| compound | space group | observed | functional | remark | result |
|---|---|---|---|---|---|
| Th3Pt4Sb4 | I-42m | - | r²SCAN+rVV10 | - | atomic volume 27.3 Å³ per atom |
| TlNbOF$_{4}$ | P2$_{1}$/c | - | r²SCAN+rVV10 | - | dn_avg/dP 31.69 10⁻³ per GPa; maximum acousto-optic figure of merit M$_{2}$ for longitudinal waves 56 10⁻¹⁵ s³/kg; maximum Brillouin figure of merit n⁷p²/(ρv) 378 10⁻⁹ m² s/kg |
| ordered Mg$_{0.4}$Zn$_{0.6}$Pt | Pmmm | - | PBEsol | - | atomic volume 14.5 Å³ per atom |
| ZnAs2O3Cl2 | Pnma | - | HSE06 | - | theoretical smallest direct gap 5.59 eV |
| KAlSiS4 | I-4 | - | r2SCAN | - | atomic volume 24.9 Å³ per atom |
| Th-Pa-Co-Sn compound ThPa$_{3}$Co$_{4}$Sn$_{4}$ | I$\bar{4}$2m | - | PBEsol | - | room-temperature resistivity 189.9 micro-ohm cm |
| RhPS | R3 | - | r2SCAN | - | theoretical bandgap energy 1.69 eV |
| tungsten disulfide | P6$_{3}$/mmc | - | HSE06+D3 | - | net spin moment 0.00 μB per atom |
| Rb2CaH4 | I4/mmm | - | r2SCAN | - | formation enthalpy -0.43 eV/atom |
| Y$_{2}$MgSbPo$_{2}$ | P$\bar{3}$m1 | - | r²SCAN+rVV10 | - | volumetric mass density 6.85 g/cm^3; formation energy with respect to competing phases 27 meV per atom; E$_{coh}$ per atom 4.17 eV/atom; DOS at E$_{F}$ 0.34 per eV per atom |
| radium samarium tantalum oxide (Ra$_{2}$SmTaO$_{6}$) | Fm$\bar{3}$m | - | r²SCAN, of the electrons alone, at long wavelengths | - | n 2.084; optical anisotropy Δn 0.000 |
| cerium platinum silicide (CePt$_{5}$Si) | P4/mmm | - | r²SCAN with the coupling to phonons | - | γ (r2SCAN) 9.11 mJ/(mol K²) |
| Na$_{2}$MnTeO$_{6}$ | R3 | - | r²SCAN+U | the magnetic order is undecided | net spin moment 0.30 μB per atom |
| sodium tin arsenide (NaSn$_{2}$As$_{2}$) | R$\bar{3}$m | - | r²SCAN+rVV10 | - | lowest principal plasma energy 1.96 eV; integrated solar absorptance A$_{sol}$ of an optically flat surface 59 %; localized surface plasmon resonance quality factor −ε$_{1}$/ε$_{2}$ at 1550 nm 0.00; R(1550 nm) 31 %; daylight transmittance at a film thickness of 10 nm 30 %; reflectivity difference ΔR between polarisations at λ = 1550 nm 2 points |
| Li-Au-Bi compound Li$_{2}$AuBi | Fm$\bar{3}$m | Li2AuBi (F-43m): volume = 18.38 Å³/atom (diffraction) | r2SCAN | - | atomic volume 18.1 Å³ per atom |
| Pt-Cd-Sn compound PtCdSn | F$\bar{4}$3m | - | r²SCAN, for the best-conducting or the mean polarisation | above a zero of ε1 at 2.57 eV that is too damped to count | ħω_p of the lowest plasmon (most conductive polarisation or polarisation average) 12.84 eV |